Computed values

| formula | space group | case | measured | theory | result |
|---|---|---|---|---|---|
| Ba2HfO6Zr | No. 123 | - | - | GGA-PBE | lattice constant a 4.218 Å; lattice constant c 8.439 Å; density 7.082 g/cm³; mean distance to the nearest neighbour 2.278 Å |
| CsF5K2Ni | No. 127 | - | - | PBE+U | lattice constant a 7.409 Å; lattice constant c 6.285 Å |
| MoRe | No. 156 | at a pressure of 16 GPa | - | GGA-PBE | lattice constant a 2.737 Å; lattice constant c 9.065 Å; density 15.94 g/cm³; mean distance to the nearest neighbour 2.711 Å; shortest distance from Mo to another atom 2.737 Å |
| CdS4Sn3 | No. 99 | - | - | rev-vdW-DF2 | lattice constant a 7.046 Å; lattice constant c 3.994 Å; density 4.998 g/cm³; mean distance to the nearest neighbour 2.656 Å |
| SrCoAl4 | Cmcm | - | - | GGA-PBE | lattice constant a 4.088 Å; lattice constant b 16.41 Å; lattice constant c 6.780 Å |
| Al2Ga3P5 | No. 8 | -1% uniaxial deformation along [100] | - | LDA | lattice constant a 12.57 Å; lattice constant b 3.835 Å; lattice constant c 9.372 Å; density 3.516 g/cm³; mean distance to the nearest neighbour 2.333 Å; shortest distance from P to its first shell of neighbours 2.328 Å |
| Al2O6SrZr | No. 123 | - | - | r²SCAN | lattice constant a 3.684 Å; lattice constant c 7.377 Å; density 5.453 g/cm³; mean distance to the nearest neighbour 1.979 Å; shortest distance from Al to its first shell of neighbours 1.818 Å; longest distance from Al to its first shell of neighbours 1.871 Å |
| Co3Sn2S2 | R-3m | -2% biaxial strain in the (11-20) plane | unstrained Co3Sn2S2 (R-3m): a = 5.37, c = 13.193 Å (295 K, powder neutron diffraction); unstrained Co3Sn2S2 (rhombohedral, R-3m): density = 7.25 g/cm³ (298 K, calculated from X-ray cell) | GGA-PBEsol | lattice constant a 5.240 Å; lattice constant c 12.71 Å; density 7.739 g/cm³; mean distance to the nearest neighbour 2.266 Å; shortest distance from S to its first shell of neighbours 2.125 Å; longest distance from S to its first shell of neighbours 2.135 Å |
| paraelectric LiNbO3 | - | at a pressure of 2.5 GPa | LiNbO3 (R-3c) at ambient pressure: a = 5.138, c = 13.499 Å (diffraction); LiNbO3 (R3c) at ambient pressure: density = 4.64 g/cm³ (298 K) | GGA-PBEsol | lattice constant a 5.156 Å; lattice constant c 13.57 Å; density 4.715 g/cm³; mean distance to the nearest neighbour 1.952 Å; shortest distance from O to its first shell of neighbours 1.946 Å; longest distance from O to its first shell of neighbours 1.973 Å |
| N2SrTi | No. 187 | - | - | GGA-PBE | lattice constant a 3.958 Å; lattice constant c 4.713 Å; density 4.246 g/cm³; mean distance to the nearest neighbour 2.285 Å |
| brownmillerite In2O5Sr2 | - | +0.8% uniaxial deformation along [100] | In2O5Sr2 (Ima2): a = 15.84, b = 6.049, c = 5.81 Å (diffraction, on the paper's own axes) | r²SCAN | lattice constant a 16.02 Å; lattice constant b 6.060 Å; lattice constant c 5.833 Å; density 5.687 g/cm³; mean distance to the nearest neighbour 2.170 Å; shortest distance from Sr to its first shell of neighbours 2.492 Å |
| B1 MgTe | - | - | MgTe (phase not stated): density = 3.86 g/cm³ | GGA-PBEsol | lattice constant a 5.906 Å; density 4.898 g/cm³; mean distance to the nearest neighbour 2.953 Å; shortest distance from Te to its first shell of neighbours 2.953 Å; longest distance from Te to its first shell of neighbours 2.953 Å |